{"compound": "Zr4Hf3N7", "space_group": "C2/m", "system": "+1% biaxial strain in the (001) plane", "method": "PBEsol", "density of states within about 0.4 eV of the Fermi level [states/eV per atom]": 0.300, "energy relative to the unstrained cell [meV/atom]": 3.534, "mean in-plane stress, positive in tension [GPa]": 4.968}
{"compound": "Ga4AlAs5", "space_group": "Imm2", "method": "PBE+D3", "hole mass (harmonic mean over directions) [m_e]": 0.097}
{"compound": "CoAgCu₂", "space_group": "Pmm2", "system": "ε_[001] = +1.6%, uniaxial", "method": "PET-OMat-S (machine-learned potential)", "volume [Å³/atom]": 13.3}
{"compound": "K₂Pb₂PSb", "space_group": "P3m1", "method": "PBE", "bulk modulus [GPa]": 19}
{"compound": "iron (Fe)", "space_group": "Fm-3m", "method": "PBEsol", "remark": "doubtful", "density of states within about 0.2 eV of the Fermi level [states/eV per atom]": 1.628, "mean Fermi velocity [10⁵ m/s]": 3.748, "shear modulus (Hill average) [GPa]": 191.4, "Young's modulus (Hill average) [GPa]": 478.5, "elastic constant C11 [GPa]": 472.0, "elastic constant C12 [GPa]": 242.8, "experiment": "Fe (Im-3m): shear modulus = 80 GPa (average value for common material); Fe (bcc): Young's modulus = 205 GPa (polycrystal, randomly oriented grains)"}
{"compound": "CsKMnF6", "space_group": "F-43m", "system": "on the lattice of CsRbMnF6", "method": "r2SCAN", "computed band gap [eV]": 3.70}
{"compound": "SnGeTi₂O₈", "space_group": "Pmmm", "system": "ε_[001] = +0.8%, uniaxial", "method": "MS2", "remark": "doubtful: it includes the strain energy of another functional's geometry", "energy relative to the unstrained cell [meV/atom]": 0.504}
{"compound": "Na4SnO4", "space_group": "P-1", "system": "+1% uniaxial strain along [001]", "method": "PBE", "remark": "doubtful", "hole mass (harmonic mean over directions) [m_e]": 7.569}
{"compound": "Ag2H2OS", "space_group": "Pm", "method": "PBE", "density [g/cm³]": 4.731, "mean distance to the nearest neighbour [Å]": 1.564, "lattice constant a [Å]": 4.478, "lattice constant b [Å]": 4.234, "lattice constant c [Å]": 4.939, "β of the conventional cell [°]": 95.03}
{"compound": "W2Ru3", "space_group": "Fmmm", "system": "on the lattice of W2Mo3", "method": "LDA", "density of states within about 0.2 eV of the Fermi level [states/eV per atom]": 1.520}
{"compound": "TaNbO₅", "space_group": "Pm", "system": "+1.5% isotropic strain within the (001) plane", "method": "PBEsol", "longest distance from Nb to its first shell of neighbours [Å]": 2.217, "strain normal to the (001) plane [%]": -0.931}
{"compound": "beta-Ga2O3", "space_group": "C2/m", "system": "+2% biaxial strain in the (100) plane", "method": "HSE06@PBE", "computed smallest direct gap [eV]": 3.910, "experiment": "unstrained Ga2O3 (β, C2/m): smallest direct gap = 4.9 eV (ARPES)"}
{"compound": "Ba2BiTaO6", "space_group": "C2/m", "method": "MACE-MPA-0 (machine-learned potential)", "energy relative to the Amm2 structure [meV/atom]": -86.52}
{"compound": "LaBiAl₂O₆", "space_group": "I-42m", "method": "PBEsol", "computed smallest direct gap [eV]": 2.470}
{"compound": "Cr3SiO8", "space_group": "Pmmm", "system": "+0.8% uniaxial strain along [001]", "method": "PBEsol", "computed band gap [eV]": 0.00}
{"compound": "CaF2", "space_group": "Fm-3m", "method": "r2SCAN", "remark": "without LO-TO splitting", "highest zone-center phonon [cm-1]": 330, "experiment": "highest zone-centre phonon = 323 cm⁻¹ (fluorite, single crystal, 300 K, Raman spectroscopy)"}
{"compound": "CdZnS₂", "space_group": "P3m1", "system": "+0.5% isotropic strain within the (0001) plane", "method": "PET-OMat-S (machine-learned potential)", "volume [Å³/atom]": 23.3}
{"compound": "HfZrGe₂O₈", "space_group": "I-4", "system": "ε_[001] = -4.5%, uniaxial", "method": "PBEsol", "volume [Å³/atom]": 10.1}
{"compound": "tantalum carbide (TaC)", "space_group": "P6₃/mmc", "method": "PBEsol", "volume [Å³/atom]": 12.9, "experiment": "TaC (Fm-3m): volume = 11.04 Å³/atom (diffraction)"}
{"compound": "Nb2W2Mo3", "space_group": "R3m", "method": "PET-OMat-S (machine-learned potential)", "elastic constant C11 [GPa]": 294.9, "elastic constant C12 [GPa]": 186.3, "elastic constant C13 [GPa]": 169.1, "elastic constant C33 [GPa]": 356.1, "elastic constant C44 [GPa]": -0.94}
{"compound": "Na₃SbO₃", "space_group": "I-43m", "method": "HSE06@PBE", "computed smallest direct gap [eV]": 4.107}
{"compound": "Ni4SiGeO8", "space_group": "F-43m", "system": "-3% biaxial strain in the (001) plane", "method": "PBE", "density [g/cm³]": 5.720, "mean distance to the nearest neighbour [Å]": 1.807, "shortest distance from O to its first shell of neighbours [Å]": 1.664, "longest distance from O to its first shell of neighbours [Å]": 1.790, "strain normal to the (001) plane [%]": 2.861}
{"compound": "Ti", "space_group": "Fm-3m", "method": "SCAN", "density of states within about 0.2 eV of the Fermi level [states/eV per atom]": 1.602, "mean Fermi velocity [10⁵ m/s]": 3.450, "shear modulus (Hill average) [GPa]": 43.42, "Young's modulus (Hill average) [GPa]": 115.6, "elastic constant C11 [GPa]": 138.2, "elastic constant C12 [GPa]": 102.1, "experiment": "Ti (P63/mmc): shear modulus = 43.8 GPa (293 K), Young's modulus = 103 GPa (298 K, wire)"}
{"compound": "PbSnSSe", "space_group": "P4/mmm", "method": "PBE", "remark": "without LO-TO splitting", "highest zone-center phonon [cm-1]": 98}
{"compound": "Pb₂NBr", "space_group": "R-3m", "system": "constrained to the Pb₂NI lattice", "method": "LDA", "computed band gap [eV]": 0.00}
{"compound": "Na₂H₄NiSe₂O₁₀", "space_group": "P-1", "system": "-2% isotropic strain within the (100) plane", "method": "r2SCAN0", "magnetic moment [μB/atom]": 0.11}
{"compound": "magnesium germanium nitride (MgGeN₂)", "space_group": "P3m1", "system": "ε_[0001] = +3%, uniaxial", "method": "r2SCAN", "energy relative to the unstrained cell [meV/atom]": 8.615, "uniaxial stress, positive in tension [GPa]": 7.771}
{"compound": "Pt", "space_group": "Fm-3m", "method": "r2SCAN", "bulk modulus [GPa]": 273, "experiment": "bulk modulus = 275.3 GPa"}
{"compound": "ZnCdC2O6", "space_group": "R-3", "method": "mBJ", "computed band gap [eV]": 5.88}
{"compound": "K₂Sn₂AsSb", "space_group": "P3m1", "system": "ε_[1-100] = +1%, uniaxial", "method": "PBE", "remark": "doubtful: the gap is so narrow that the bands may be inverted", "electron effective mass [m_e]": 0.98}
{"compound": "GaB₃N₃P", "space_group": "Cm", "method": "PBE+D3(BJ)", "density [g/cm³]": 3.184, "mean distance to the nearest neighbour [Å]": 1.552, "lattice constant a [Å]": 13.84, "lattice constant b [Å]": 2.803, "lattice constant c [Å]": 5.043, "β of the conventional cell [°]": 111.0}
{"compound": "molybdenum diselenide (MoSe₂)", "system": "two-dimensional structure", "method": "r2SCAN+rVV10", "ionization potential [eV]": 5.54}